Calculated properties

1. Cu3CoS4 (P-43m): DFT-r2SCAN volume 18 Å³ per atom
2. SrRhV2O8 (P-3m1): DFT-r2SCAN volume 15 Å³ per atom
3. GaVF4 (C2/c): r²SCAN+U volume 14 Å³ per atom
4. Sc2CrZnC (P4/mmm): DFT-r2SCAN volume 16 Å³ per atom
5. B2 MnNi: DFT-r2SCAN volume 12 Å³ per atom; vs observed: volume 13.23 Å³/atom (diffraction)
6. WOTe7Br5 (Pcca): r²SCAN+rVV10 volume 31 Å³ per atom
7. K3CuSn4 (Pmmn): DFT-r2SCAN volume 35 Å³ per atom
8. CrCm6Ge2S14 (P1): DFT-r2SCAN volume 22 Å³ per atom